stishovite (SiO2) (P42/mnm)
functional: GW (G0W0 from PBE)
calculated direct band gap: 7.501 eV
experimental value: optical gap 8.75 eV (single crystal, 290 K, optical absorption threshold)

tetragonal ordered Cd0.5Hg0.5S (#115), -2.25% biaxial strain in the (001) plane
functional: HSE06 hybrid DFT
calculated direct band gap: 0.895 eV

CuAu-I Ga0.5Al0.5As
functional: PW91
calculated direct band gap: 0.812 eV

orthorhombic RbOH (#63)
functional: PBE0@PBE
calculated direct band gap: 5.409 eV

AgP2BiSe6, atomically thin sheet
functional: HSE06+D3(BJ)
calculated direct band gap: 2.472 eV

orthorhombic ordered Hf0.5Zr0.5O2 (#65)
functional: mBJ
calculated direct band gap: 4.694 eV

trigonal HfSSe (#156), +1% biaxial strain in the (0001) plane
functional: DFT-LDA
calculated direct band gap: 1.476 eV

trigonal Ge2SbAsTe5 (#156), -1% biaxial strain in the (0001) plane
functional: rev-vdW-DF2
calculated direct band gap: 0.269 eV

thortveitite-type Zn2V2O7, +1% biaxial strain in the (010) plane
functional: PBE+U
calculated direct band gap: 2.453 eV

zinc blende CdSe
functional: PBEsol0
calculated direct band gap: 1.796 eV
experimental value: band gap 1.7 eV (sphalerite, 300 K, direct)

trigonal Cu2ScGaO4 (#164)
functional: GGA-PBEsol
calculated direct band gap: 1.532 eV

Cd2Sn2GeO8 (C2/m)
functional: PBE0@PBE
calculated direct band gap: 2.948 eV